Compound & Space group & System & measured & Theory & Result \\
\hline
B$_2$NP & P$\bar{4}$m2 & (110) plane strained biaxially by +2.4% & - & LDA & calculated lowest direct band-gap energy E$_{dir}$ 1.026 eV \\
L-FOSb & - & - & - & HSE06 & calculated lowest direct band-gap energy E$_{dir}$ 4.133 eV \\
Al$_4$As$_5$Ga & Imm2 & - & - & HSE06 & calculated lowest direct band-gap energy E$_{dir}$ 2.201 eV \\
AlB$_2$N$_3$ & Cm & -3% strain along [100], no Poisson relaxation & - & LDA & calculated lowest direct band-gap energy E$_{dir}$ 3.253 eV \\
Al$_2$N$_3$Sc & I$\bar{4}$m2 & - & - & HSE06 & calculated lowest direct band-gap energy E$_{dir}$ 3.620 eV \\
HfO$_5$Sc$_2$ & C2/c & fixed Lu$_2$HfO$_5$ cell & - & HSE06 & calculated lowest direct band-gap energy E$_{dir}$ 5.753 eV \\
GeKO$_5$Ta & C2/c & - & - & HSE06 & calculated lowest direct band-gap energy E$_{dir}$ 5.089 eV \\
GaInO$_3$ II & - & ε_[11$\bar{2}$0] = -2.25%, uniaxial & unstrained GaInO3 (β-Ga2O3 type, C2/m): band gap 3.3 eV (approximate) & LDA & calculated lowest direct band-gap energy E$_{dir}$ 1.860 eV \\
Ca2CdTeO6 & R3 & - & Ca2CdTeO6 (P21/c): band gap 3.9 eV (powder, diffuse reflectance) & HSE06 & calculated lowest direct band-gap energy E$_{dir}$ 3.829 eV \\
Al$_2$As$_5$B$_2$Ga & R3m & fixed InAl$_2$B$_2$As$_5$ cell & - & PBEsol & calculated lowest direct band-gap energy E$_{dir}$ 0.185 eV \\
CaIrO3-type MgO$_3$Si & - & - & MgO3Si (enstatite, Pbca): band gap 8.8 eV (300 K, normal-incidence specular reflectance) & PBEsol+D3(BJ) & calculated lowest direct band-gap energy E$_{dir}$ 5.060 eV \\
4H-CSi & - & +1% (10$\bar{1}$0) biaxial strain, out-of-plane dimension fixed & unstrained CSi (cubic, F-43m): smallest direct gap 6.0 eV (300 K) & HSE03 & calculated lowest direct band-gap energy E$_{dir}$ 4.118 eV \\
Na2AuCl & Fm-3m & - & - & EV93 & calculated lowest direct band-gap energy E$_{dir}$ 2.020 eV \\
HgSe$_2$Te$_3$Zn$_4$ & R3m & +2.4% strain along [11$\bar{2}$0], no Poisson relaxation & - & r2SCAN & calculated lowest direct band-gap energy E$_{dir}$ 0.165 eV \\
O$_2$TeY$_2$ & I4/mmm & ε_[100] = +0.8%, uniaxial & - & SCAN0 & calculated lowest direct band-gap energy E$_{dir}$ 3.994 eV \\
PtN2O2 & R-3m & at 3 GPa & - & HSE06+D3 & calculated lowest direct band-gap energy E$_{dir}$ 4.103 eV \\
Ga2TeSe & R3m & +3% biaxial strain in the (0001) plane, other dimensions held & GaTe0.5Se0.5 (alloy, monoclinic, C2/m): band gap 1.8 eV (nanostructure, photoluminescence) & HSE06+D3 & calculated lowest direct band-gap energy E$_{dir}$ 0.987 eV; ΔE vs. the undeformed cell 14.93 meV atom⁻¹; mean biaxial stress (tension positive) 2.809 GPa \\
NaIrS2 & R-3m & - & - & PBEsol & calculated lowest direct band-gap energy E$_{dir}$ 1.083 eV \\
NaP$_3$ & I4/mcm & - & - & HSE06 & calculated lowest direct band-gap energy E$_{dir}$ 1.269 eV \\
C$_3$GeSn$_4$ & I$\bar{4}$2m & - & - & SCAN0 & calculated lowest direct band-gap energy E$_{dir}$ 0.762 eV \\
InO$_3$Si & P$\bar{3}$1m & - & - & r2SCAN+D3(BJ) & calculated lowest direct band-gap energy E$_{dir}$ 2.699 eV \\
LiYAuIn & F-43m & on the lattice of LiYAuAl & - & HSE06 & calculated lowest direct band-gap energy E$_{dir}$ 1.423 eV \\
LiNa$_2$NbS$_4$ & P$\bar{4}$2m & - & - & HSE06 & calculated lowest direct band-gap energy E$_{dir}$ 3.966 eV \\
In$_2$SSn & I$\bar{4}$2d & (001) plane strained biaxially by -1.5% & - & M06-2X & calculated lowest direct band-gap energy E$_{dir}$ 2.622 eV \\
GaInS$_2$ & Pmn2$_1$ & -2.4% strain along [010], no Poisson relaxation & - & r2SCAN & calculated lowest direct band-gap energy E$_{dir}$ 2.366 eV \\
GeInSbSe & P3m1 & - & - & TPSSh & calculated lowest direct band-gap energy E$_{dir}$ 0.758 eV \\
Sr2AlNbO6 & Fm-3m & +3% biaxial strain in the (111) plane, other dimensions held & - & HLE16 & calculated lowest direct band-gap energy E$_{dir}$ 2.909 eV \\
K2NiF4-type F$_4$Rb$_2$Zn & - & - & - & N12-SX & calculated lowest direct band-gap energy E$_{dir}$ 7.761 eV \\
Au$_3$KNa$_2$PSb & R3m & (0001) plane strained biaxially by +0.8% & - & HSE06 & calculated lowest direct band-gap energy E$_{dir}$ 1.065 eV; ΔE vs. the undeformed cell 0.461 meV atom⁻¹; mean biaxial stress (tension positive) 0.355 GPa \\
Ag$_2$Cl$_6$GeSr & R3 & - & - & BLYP & calculated lowest direct band-gap energy E$_{dir}$ 2.940 eV \\
P$_2$SiZn & Pna2$_1$ & - & P2SiZn (I-42d): smallest direct gap 3.03 eV (80 K, thermoreflection) & GLLB-SC & calculated lowest direct band-gap energy E$_{dir}$ 2.429 eV \\
S$_2$Te & C2 & 2 GPa & - & r2SCAN+rVV10 & calculated lowest direct band-gap energy E$_{dir}$ 1.357 eV \\